hexagonal SmAuGe (samarium gold germanide) (P6_3mc) by DFT (PBE) => volume 22 Å³/atom
orthorhombic LaAsTe (Pnma) by r2SCAN+rVV10 => volume 28 Å³/atom; vs observed: volume 28.05 Å³/atom (153 K, diffraction)
Fe3NBr4 (P1) by r2SCAN+U+rVV10 => volume 23 Å³/atom
trigonal VPdAsO6 (P312) by r2SCAN+U => volume 11 Å³/atom